Calculated properties

1. cubic SrSnO₃: HSE06@PBE computed energy gap 2.70 eV [experiment: SrSnO3 (Pnma): band gap 3.9 eV (powder, 295 K, UV-Vis-NIR reflectance)]
2. NdNi2Ge2 (I4/mmm): PBE cell volume per atom 17.1 Å^3/atom
3. MnZn₂S₃ (I-4m2): r2SCAN+rVV10 (remark: doubtful: it includes the strain energy of another functional's geometry) ΔHf -1.07 eV atom⁻¹
4. GaAlN₂ (Cm), Cm order with 44% unlike pairs: SevenNet-l3i5 (machine-learned potential) configurational energy relative to the ordered Cm structure containing 50% unlike pairs 1.550 meV per atom